DFT results

demicheleite-(Br) (BiSBr), uniaxial [001] strain of -2.4% / PBE+D4 / computed minimum direct band gap: 1.990 eV; vs measured: BiSBr (Pnma): smallest direct gap = 2.25 eV (nanostructure, optical absorption)
ordered Ge0.125Si0.875 in R3m, #160, biaxially strained by -1.6% in the (0001) plane / PET-OMat-S (machine-learned potential) / atomic volume: 20.2 Å3/atom
Zn6S5Se in P3m1, #156 / PBEsol / atomic volume: 19.8 Å3/atom
IrMn in C2/m, #12, biaxially strained by -0.75% in the (001) plane / PBEsol / longest Ir–neighbour distance in the first coordination sphere: 2.663 Å / (001) out-of-plane strain: 0.282 %
tetragonal Ruddlesden-Popper Sr3Hf2O7, uniaxial [110] strain of +1.2% / PBE / atomic volume: 15.0 Å3/atom
BeSO4 in F-43m, #216 / LDA / computed minimum direct band gap: 6.128 eV
ScYN2 in P4/mmm, #123 / LAK (remark: doubtful: it includes the strain energy of another functional's geometry) / E_form: -1.89 eV atom⁻¹
ScP2S4Cl in P4/mmm / PET-MAD-S 1.6 (machine-learned potential) (remark: without LO-TO splitting) / highest optical phonon frequency at Γ: 327 cm^-1